First-principles data

SevenNet-l3i5 (machine-learned potential) run on AlLu2YN4 (No. 160) finished: shear modulus (VRH average) = 90.85 GPa, Young's modulus (Voigt–Reuss–Hill average) = 233.0 GPa, elastic constant C11 = 298.4 GPa, elastic constant C12 = 138.9 GPa, elastic constant C13 = 96.80 GPa, elastic constant C33 = 345.9 GPa
vdW-DF-C09 run on CoFeO2 (No. 156), under uniaxial strain of +0.75% in the [0001] direction finished: net magnetization = 1.68 μB per atom
MS2 run on TiMoS4 (P2/m), +3% biaxial strain in the (001) plane finished: density of states within about 0.2 eV of the Fermi energy = 0.607 states/eV per atom
MEAM (force field) run on hcp Pt (P63/mmc) finished: shear modulus (VRH average) = 75.15 GPa, Young's modulus (Voigt–Reuss–Hill average) = 207.4 GPa, elastic constant C11 = 403.5 GPa, elastic constant C12 = 241.2 GPa, elastic constant C13 = 230.2 GPa, elastic constant C33 = 381.5 GPa; vs experiment: Pt (fcc, Fm-3m): shear modulus = 61 GPa (commercial purity), Young's modulus = 173 GPa (293 K)
PBE run on BiSnCuAg (No. 156) (remark: doubtful) finished: mean Fermi speed = 8.206 10⁵ m/s
MACE-MPA-0 (machine-learned potential) run on PtCuS2 (No. 164) (remark: without LO-TO splitting) finished: ω_max(Γ) = 238 cm-1
PBEsol run on LiBiZr2O6 (C2/m) (remark: doubtful) finished: harmonic average of the effective mass of holes over crystal directions = 2.140 m0
r²SCAN run on VNbTa2O10 (No. 6), under uniaxial strain of +1% in the [100] direction finished: energy difference ΔE with respect to the unstrained lattice = 0.781 meV per atom, uniaxial stress (tension positive) = 2.082 GPa
r2SCAN+rVV10 run on carborundum (SiC) (No. 187) (remark: doubtful) finished: harmonic average of the effective mass of holes over crystal directions = 0.753 m0; vs experiment: SiC (4H, P63mc): hole mass = 1 m_e (density-of-states)
PBEsol run on rutile tin(IV) oxide (No. 136), initial structure: Imma finished: bulk elastic modulus = 198 GPa; vs experiment: bulk modulus = 203 GPa (rutile)
PBE run on Ge5SiN8 (R-3m) finished: electron effective mass m* = 0.40 m0
PBE+U run on FeBi2ScO6 (No. 146), -1% biaxial strain parallel to (0001) (remark: doubtful) finished: harmonic average of the effective mass of holes over crystal directions = 1.823 m0
PBEsol run on HfZrSr2O6 (No. 87) finished: ρ = 6.609 g/cm^3, mean NN distance = 2.173 angstrom, length of lattice vector a = 5.726 angstrom, cell length c = 8.291 angstrom, minimum distance from Zr to any other atom = 2.083 angstrom
rVV10 run on bismuth(I) bromide (BiBr) (No. 12), constrained to the BiI lattice (remark: doubtful: the gap is so narrow that the bands may be inverted) finished: harmonic average of the effective mass of holes over crystal directions = 0.332 m0
GFN1-xTB (tight binding) run on WSSe (No. 164), under uniaxial strain of +1.2% in the [1-100] direction finished: V/N = 18.1 Å3/atom
PBEsol run on PbCsBr2Cl (No. 123), +1% biaxial strain parallel to (110) finished: calculated lowest direct bandgap = 1.284 eV; vs experiment: unstrained PbCsBr2Cl (alloy, Pnma): band gap = 2.59 eV